Computed values

At the r²SCAN level, Pd$_4$NiRh (Amm2) shows a mean atomic volume of 14.4 Å^3/atom. At the GFN1-xTB (tight binding) level, TiMo2S8 (P-3m1) (at 3 GPa) (remark: doubtful: it relaxed to a cell whose proportions differ from the given one's by over 8%) shows a mean atomic volume of 20.4 Å^3/atom. At the r2SCAN+D3(BJ) level, C$_2$H$_5$F$_6$N$_2$As (P2$_1$/c) shows a mean atomic volume of 10.1 Å^3/atom. According to PBEsol, SbNiF$_6$ (R-3) (at 1.5 GPa) has a mean atomic volume of 13.3 Å^3/atom. According to r2SCAN+rVV10, GeSe3 (P21/m) (+1.6% biaxial strain in the (001) plane) has a mean atomic volume of 25.2 Å^3/atom. At the vdW-DF-cx level, antimonyl bromide (P4/nmm) (+3% biaxial strain in the (001) plane) (remark: doubtful: it relaxed to a cell whose proportions differ from the given one's by over 8%) shows a mean atomic volume of 20.1 Å^3/atom. According to PBEsol, Ti$_2$MoNbO$_8$ (C222) (-4.5% biaxial strain in the (001) plane) (remark: doubtful) has a mean atomic volume of 11.4 Å^3/atom. At the MACE-MPA-0 (machine-learned potential) level, Ga$_2$Np (Fd-3m) shows a mean atomic volume of 19.2 Å^3/atom. According to r²SCAN, InTe (Pm-3m) (at 1.5 GPa) has a mean atomic volume of 27.9 Å^3/atom. When InTe (Fm-3m) at ambient pressure is measured, the volume is 29.22 Å³/atom (diffraction). At the SevenNet-0 (machine-learned potential) level, AlGd$_3$O (P-4m2) (at 6 GPa) shows a mean atomic volume of 20.8 Å^3/atom. At the PBEsol level, bismuth orthoniobate (Cmc2$_1$) shows a mean atomic volume of 13.7 Å^3/atom. When BiNbO4 (P-1) is measured, the volume is 13.55 Å³/atom (diffraction). At the PET-OMat-S (machine-learned potential) level, MnNi$_3$La$_2$Ge$_4$ (P-4m2) shows a mean atomic volume of 17.7 Å^3/atom. At the HSE06 level, NaB$_6$C (Amm2) (+2% biaxial strain in the (001) plane) shows a mean atomic volume of 8.3 Å^3/atom. At the LDA level, B2 strontium monoxide (at 10 GPa) shows a mean atomic volume of 13.0 Å^3/atom. When SrO (Fm-3m) at ambient pressure is measured, the volume is 17.19 Å³/atom (298 K, diffraction). According to r²SCAN, Cr3Pd7 (C2/m) (no spin) has a mean atomic volume of 13.9 Å^3/atom. According to PBEsol, CdEu$_2$AsSb (Cmc2$_1$) has a mean atomic volume of 27.8 Å^3/atom.